Simulation summary

Crystal & Symmetry & Case & Theory & Computed band gap [eV] & experimental value \\
\hline
NbS$_{2}$Cl$_{2}$ & #12 & - & HSE06+D3 & 2.4 & band gap 1.89 eV (single crystal, 298 K, indirect, optical absorption) \\
CsYCdSe$_{3}$ & #63 & after r2SCAN+rVV10 structural relaxation & QSGW & 4.3 & optical gap 2.54 eV (for light along the 11.1 Å axis, at an unstated temperature, by optical absorption, on a single crystal) \\